First-principles data

We ran PBEsol on Sn2CuAu (No. 146) and found that its calculated energy band gap is 0.00 eV.

We ran r2SCAN on RuMnLaSi2 (No. 119) (+3% [100] uniaxial strain, lateral dimensions fixed) and found that its N(E) within ~0.2 eV of EF is 0.324 states/eV per atom, its spin polarization near the Fermi level is 23.25 % and its largest single-site spin moment (m_max) is 3.167 μB.

When ZnCdS2 (No. 156) (+2.4% (10-10) biaxial strain, out-of-plane dimension fixed) is calculated with mBJ, the calculated energy band gap is 2.51 eV.

When LS2 (Li2Si2O5) (No. 37) is calculated with r2SCAN, the electron effective mass m* is 0.55 m_0.

When Cu2Y3 (No. 176) (biaxial ε∥ = +1%, (11-20) plane) is calculated with PET-OMat-S (machine-learned potential), the ΔE vs. the undeformed cell is 0.981 meV atom⁻¹ and the average in-plane stress (σxx + σyy)/2 (tensile > 0) is 0.642 GPa.

Experimentally, BaZrO3 (Pm-3m) has a formation enthalpy of -1780 kJ/mol (298 K, Barin's thermochemical tables). When cubic barium zirconium oxide is calculated with r2SCAN, the E_form is -3.63 eV atom⁻¹.

When Mo3WN4 (No. 10) is calculated with PBEsol, the bulk modulus B is 390 GPa.

In the lab, KFeF3 (Pm-3m) shows an ordered moment of 4.4 μB (perovskite, for Fe, neutron diffraction). We ran PBEsol on cubic perovskite potassium trifluoroferrate(II) (remark: not the ground state) and found that its largest single-site spin moment (m_max) is 3.288 μB.